Computed values

| Compound | Space group | Case | Theory | Remark | Result | expt. |
|---|---|---|---|---|---|---|
| B2 titanium monoaluminide | - | - | DFT (PBE) | - | formation energy per atom -0.28 eV atom⁻¹ | TiAl (P4/mmm): formation enthalpy -72.7 kJ/mol, or -0.377 eV per atom |
| Zr$_{3}$TiO$_{8}$ | Amm2 | at 8 GPa | r2SCAN meta-GGA | doubtful | directional harmonic mean hole mass ⟨1/m$_{h}$*⟩⁻¹ 1.709 m_e | - |
| KYAl$_{2}$Sb$_{2}$ | Pmm2 | at 3 GPa | DFT (PBE) | - | unit-cell edge length a 3.967 angstrom; cell length b 4.299 angstrom; calculated density 4.389 g/cm3; mean nearest-neighbour (NN) spacing 2.858 angstrom; average Al-site bond length (first coordination sphere) 2.644 angstrom | - |
| MoWN$_{2}$ | P-6m2 | - | DFT (PBE) | - | electronic density of states near the Fermi level (within about 0.2 eV) 0.527 states/eV per atom | - |
| LaTi$_{2}$TaO$_{8}$ | I-4m2 | - | SevenNet-l3i5 (machine-learned potential) | - | elastic constant C$_{44}$ 4.89 GPa; ν$_{VRH}$ 0.415; longitudinal sound velocity v$_{l}$ (polycrystalline) 5.851 km/s; polycrystalline shear wave velocity 2.232 km/s; θ$_{D}$ from the mean sound velocity 317.4 K | - |
| K4AgInH8 | Cmmm | - | PET-OMAD-S (machine-learned potential) | without LO-TO splitting | highest phonon wavenumber at q = 0 (without LO–TO splitting) 1582 cm-1 | - |
| Ti7Ru3Al4 | P4mm | - | MACE-MPA-0 (machine-learned potential) | - | VRH shear modulus G 54.49 GPa; E$_{Hill}$ 143.6 GPa; elastic constant C$_{11}$ 236.5 GPa; elastic constant C$_{12}$ 78.15 GPa; elastic constant C$_{13}$ 115.8 GPa; elastic constant C$_{33}$ 131.0 GPa | - |
| ZnSnO2 | P4mm | - | rVV10 | - | calculated direct gap E$_{g}$,dir 1.827 eV | - |
| Mo$_{2}$SSe$_{2}$Te | P3m1 | +1.6% biaxial strain in the (0001) plane | PBE+D3(BJ) | - | unit-cell edge length a 3.349 angstrom; lattice parameter c 12.74 angstrom; calculated density 6.839 g/cm3; mean nearest-neighbour (NN) spacing 2.533 angstrom; smallest first-neighbour distance of molybdenum 2.440 angstrom; largest Mo–ligand distance in the first coordination shell 2.704 angstrom | - |
| Cu$_{2}$PbO$_{2}$ | C2/c | +2.25% shear strain between [100] and [010] | DFT-LDA | - | E(ε) − E(0) 0.341 meV atom⁻¹; shearing stress 0.352 GPa | - |
| Zr2Se3Te | Cm | -0.5% biaxial strain in the (100) plane | r2SCAN+D3(BJ) | - | largest Zr–ligand distance in the first coordination shell 2.903 angstrom; out-of-plane strain ε$_{⊥}$ for the (100) orientation 0.232 % | - |
| TaMoS$_{4}$ | C2/m | +1.5% uniaxial strain along [010] | PBE+D3(BJ) | - | volume per atom 18.2 Å3/atom | - |